Computed values

Formula  Space group  experiment  Functional  Volume at 300 K with vibrations by r2SCAN [Å³ per atom]
Al8 As9 Si15  #115  -  r2SCAN, at 300 K with vibrations  21.65
B2 Be1 O4  #2  -  r2SCAN, at 300 K with vibrations  7.20
Nd2Cd3Zn3Ge3  P-62m  -  r2SCAN, at 300 K with vibrations  20.83
Cu10 Hf7  #64  -  r2SCAN, at 300 K with vibrations  15.79
Al1 Mg1 Ni2  #225  -  r2SCAN, at 300 K with vibrations  12.73
β-Y2Si2O7  C2/m  volume = 12.91 Å³/atom (100 K, diffraction)  r2SCAN, at 300 K with vibrations  13.11
Al1 In1 O6 Zn3  #160  -  r2SCAN, at 300 K with vibrations  11.54
CsVN2  Fd-3m  -  r2SCAN, at 300 K with vibrations  18.09
Al1 Nb1 O3  #29  -  r2SCAN, at 300 K with vibrations  11.01
Pm3Pd20P6  Fm-3m  -  r2SCAN, at 300 K with vibrations  16.08
GaAsO4 (gallium orthoarsenate)  #14  GaAsO4 (P3121): volume = 13.63 Å³/atom (293 K, diffraction)  r2SCAN, at 300 K with vibrations  9.60
B5 Th1 Y1  #62  -  r2SCAN, at 300 K with vibrations  13.11
Al4 Fe1 N5  #82  -  r2SCAN, at 300 K with vibrations  10.76
delafossite copper(I) aluminate  #166  volume = 10.04 Å³/atom (diffraction)  r2SCAN, at 300 K with vibrations  10.01
CdAl2S4 (cadmium aluminum sulfide)  #7  CdAl2S4 (I-4): volume = 22.82 Å³/atom (diffraction)  r2SCAN, at 300 K with vibrations  22.99
Li1 N2 Na1  #62  -  r2SCAN, at 300 K with vibrations  11.54